Crystal & Space group & observed & Theory & Static k value \\
\hline
Na13Mg4(CO3)8Cl5 & F23 & - & r2SCAN meta-GGA & 6.5 \\
Na3Li5Si2O8 & I41 & - & r2SCAN meta-GGA & 8.0 \\
Pd3P2Se6S2 & P-3m1 & - & r²SCAN+rVV10 & 8.0 \\
CdBeSiO4 & I-4 & - & r2SCAN meta-GGA & 7.9 \\
orthorhombic SiP & Cmc21 & - & r²SCAN+rVV10 & 9.3 \\
cesium barium iodide (Cs4BaI6) & P4/mmm & - & r²SCAN+rVV10 & 8.2 \\
rubidium scandium selenide (RbScSe2) & R-3m & - & r2SCAN meta-GGA & 13.5 \\
6H-lead(II) iodide & - & PbI2 (P-3m1): static permittivity 20.8 (at 0.5 to 1 MHz) & r²SCAN+rVV10 & 16.4 \\
NaHgPO4 & Cmcm & - & r2SCAN meta-GGA & 9.6 \\
Li4SrGe2O7 & Cc & - & r2SCAN meta-GGA & 8.3 \\
TaO2F & P3121 & TaO2F (alloy, Pm-3m): static permittivity 60 (film, impedance analyser) & r2SCAN meta-GGA & 22.9 \\
AgSb2Se3Cl & C2/m & - & r²SCAN+rVV10 & 42.4 \\
La2O2(SO4) & C2/c & - & r²SCAN+D4 & 14.2 \\
CdReCO6 & P-1 & - & r2SCAN meta-GGA & 5.4 \\
MgSn(BO3)2 & R-3 & - & r2SCAN meta-GGA & 8.1 \\
monoclinic Rb2KLuF6 & - & - & r²SCAN+rVV10 & 7.0 \\
potassium lithium beryllium fluoride (K2Li2Be3F10) & Fdd2 & - & r²SCAN+rVV10 & 5.0 \\
rubidium scandium oxide (RbScO2) & R-3m & - & r2SCAN meta-GGA & 17.3 \\
ReTe2 & F-43m & - & r²SCAN+rVV10 & 20.5 \\
potassium magnesium selenide (K2MgSe2) & Ibam & - & r²SCAN+rVV10 & 7.1 \\
potassium aluminum tetrafluoride & Cmcm & - & r²SCAN+rVV10 & 4.8 \\
thallium lutetium tungsten oxide (TlLuW2O8) & P-3m1 & - & r²SCAN+rVV10 & 9.3 \\
radium strontium iodide (Ra2SrI6) & P-62m & - & r²SCAN+rVV10 & 9.7 \\
beta-potassium chromate(VI) & - & static permittivity 7.3 (293 K) & r²SCAN+rVV10 & 6.5 \\
sodium hafnium nitride (NaHf2N3) & Immm & - & DFT (PBEsol) & 72.4 \\
verneite (Na2Ca3Al2F14) & - & - & r²SCAN+rVV10 & 6.6 \\
zinc cyanamide & P42/mmc & - & HSE06 hybrid DFT & 7.5 \\
magnesium hexafluorostannate & R-3 & - & r²SCAN+rVV10 & 5.0 \\
KBi(CO3)2 & C2/c & - & r2SCAN meta-GGA & 14.2 \\
barium tellurite & R3m & BaTeO3 (phase not stated): static permittivity 10 (ceramic, microwave frequency) & r2SCAN meta-GGA & 19.2 \\
indium oxybromide & Pmmn & - & r2SCAN meta-GGA & 7.4 \\
YP2O6F & I212121 & - & DFT-LDA & 6.7 \\